Simulation summary

Ti2LaKO6 (P4/mmm), N atom occupying an O lattice site (site 2 of 3), 16.7% N doping / TPSS / net spin moment of the cell 1 μB / largest spin moment on one atom 0.510 μB
orthorhombic PdSi / PET-OMat-S (machine-learned potential) / volume 15.1 Å³ per atom [lab value: volume 14.65 Å³/atom (diffraction)]
B2O3 (R-3c) / r2SCAN+rVV10 / energy of formation -2.56 eV per atom [lab value: B2O3 (phase not stated): formation enthalpy -1273.5 kJ/mol (298.15 K)]
PdNiGe2 (Pmn21), neutral Ni vacancy, 32-atom cell, from the pure elements / GGA-PBEsol / defect formation energy 1.32 eV
1T-HfSe2 (P-3m1), sheet, 4 layers / HSE06@PBE / theoretical smallest direct gap 2.327 eV [lab value: bulk HfSe2 (1T, P-3m1): smallest direct gap 2.02 eV (reflectivity)]
ordered Cs0.25K0.75Br (Im-3m), S atom occupying a Br lattice site, sublattice concentration 1/16 / RPBE / theoretical widest gap near the Fermi level 3.082 eV / theoretical gap between filled and empty levels 0.537 eV
MnAu (Pm-3m), neutral Mn monovacancy, 32-atom cell, Au-rich growth conditions / SevenNet-l3i5 (machine-learned potential) / defect formation energy 0.84 eV
ZnCdMgO3 (P3m1) / GGA-PBE / volume 13.7 Å³ per atom
wurtzite MgO, (10-10) surface, t_film = 11.4 Å / r2SCAN meta-GGA / electron affinity 2.13 eV [lab value: MgO (rocksalt, Fm-3m): electron affinity 0.85 eV (300 K)]
In2Ga2S3Se (P3m1), neutral Ga vacancy (site 1 of 2), under +1.5% of biaxial strain in the (0001) plane, 32-atom cell / PBE+D3(BJ) (remark: doubtful) / net spin moment of the cell 0.333 μB / largest spin moment on one atom 0.022 μB
Ga2O3 (R-3) / MACE-MPA-0 (machine-learned potential) / energy of formation -1.93 eV per atom [lab value: Ga2O3 (C2/m): formation enthalpy -1080 kJ/mol (298 K)]
Cd2HgSeTe2 (I-4m2), (100) surface, t_film = 4.6 Å / GGA-PBE / electron affinity 3.79 eV
ZrWTe8 (P422), (100) surface, 6.5 Å film / revPBE / theoretical band gap 0.00 eV
ordered InP0.6As0.4 (I-4m2) / PET-OMat-S (machine-learned potential) / bulk modulus 54 GPa
CdHgSTe (R3m), Cu substituting for Cd, 1 in 7 / GGA-PBEsol / theoretical gap between filled and empty levels 0.000 eV
Mo3S4Se2, neutral antisite S on the Se sublattice (site 2 of 2) in a sheet, 27-site supercell / HSE06@PBE (remark: doubtful) / electron affinity 3.55 eV